DFT results

LiCu2GaTi2O8 in #44 was studied in r2SCAN+U, where its maximum local magnetic moment equals 0.70 μB, its saturation magnetization equals 0.00 T and its ferromagnetic stabilization energy relative to the lowest competing magnetic order equals -1 meV per magnetic atom. Within r²SCAN, the (111) surface plane of scandium arsenate in #65 is found to have an IP of 7.52 eV. Na2Sr2N in #164 was studied in r2SCAN+rVV10, where its density equals 2.37 g/cm3, its E_compound − E_competing phases equals 11 meV/atom, its cohesive energy of the solid equals 2.61 eV per atom and its DOS at the Fermi level equals 0.38 per eV per atom. Within r2SCAN+U, lanthanum(III) tungstate in #15 is found to have a shear modulus μ of 30 GPa and a modulus of elasticity in tension of 78 GPa. Within Boltzmann equation in PET-MAD, on a structure that the potential relaxed and DFT didn't, silver indium telluride in #115 (temperature: 300) is found to have a MLIP-predicted mean relative line width of the phonon modes at room temperature from the Peierls-Boltzmann equation of 5.06 %, a coherence fraction κ_C/κ_L at room temperature (MLIP, BTE) of 3.16 %, a four-phonon scattering rate normalized to the total rate for heat-carrying phonons at room temperature (BTE with MLP force constants) of 28.7 % and a phonon mean-free-path at a normalised accumulated thermal conductivity of 0.5 at room temperature (Peierls–Boltzmann equation, ML interatomic potential) of 47.8 nm. Within optB86b-vdW, NbWO4F2 in P4/mmm is found to have a mean atomic volume of 14.9 Å^3/atom. Within r²SCAN, MgZn2As2 in P42/nmc is found to have a bulk elastic modulus of 62 GPa. Within HSE, La2CdZnTi2O9 in #14 is found to have an optical permittivity ε_opt of 4.90, a lowest Γ-point optical vibrational wavenumber of 49 1/cm and a maximum phonon frequency ω_max at Γ (with NAC) of 761 1/cm. Within GGA-PBEsol, C54 titanium digermanide in #70 is found to have a shear modulus μ of 94 GPa and a modulus of elasticity in tension of 225 GPa. TlSn2Br5 in #33 was studied in r2SCAN+rVV10, where its bulk elastic modulus equals 17 GPa. Nb3Mo2Ru2Ga2 in #139 (spin-orbit: if heavy) was studied in phonons alone in r2SCAN, at 300 K, where its intrinsic (phonon-limited) resistivity ρ_e-ph at room temperature (r²SCAN plus SOC correction, if any) equals 28.19 μΩ cm and its electron mean free path λ at room temperature (r2SCAN, with any SOC correction) equals 8.1 nm. wurtzite beryllium oxide was studied in HSE, where its theoretical smallest valence-to-conduction band separation at the same k-point equals 9.58 eV. Experiment gives it a band gap of 10.6 eV (wurtzite). Tl2NbS2 in #194 was studied in vdW-DF-cx, where its formation energy from the elements equals -0.77 eV per atom. Within r²SCAN, the (101) surface of ScMgAl2 in P4/mmm is found to have a work function of 3.68 eV. Within Boltzmann equation in PET-MAD, on a structure that the potential relaxed and DFT didn't, ZnPd3O7 in #12 (temperature: 300) is found to have a coherence fraction κ_C/κ_L at room temperature (MLIP, BTE) of 2.00 %, a four-phonon scattering rate normalized to the total rate for heat-carrying phonons at room temperature (BTE with MLP force constants) of 13.0 %, a phonon mean-free-path at a normalised accumulated thermal conductivity of 0.5 at room temperature (Peierls–Boltzmann equation, ML interatomic potential) of 67.0 nm, a 300 K lattice thermal conductivity (LTC) along a from the Peierls–Boltzmann equation using a machine-learned potential of 15.42 W/(m K), a lattice thermal conductivity κ_b at room temperature from BTE calculations with an ML potential of 26.79 W/(m K) and a lattice contribution to the c-axis thermal conductivity at room temperature from Boltzmann transport theory with a machine learning potential (MLP) of 17.58 W/(m K). Within r²SCAN, Ta2CN in #194 is found to have a bulk elastic modulus of 341 GPa.